We ran PBEsol on SrHfSe3 (space group P-1) (remark: without LO-TO splitting) and found that its highest zone-center phonon frequency is 225 cm⁻¹.
We ran PET-OMAD-S (machine-learned potential) on cubic potassium tantalate (remark: without LO-TO splitting) and found that its highest zone-center phonon frequency is 525 cm⁻¹. Measurements on it find a highest zone-centre phonon of 543 cm⁻¹ (powder, 300 K, infrared reflectivity).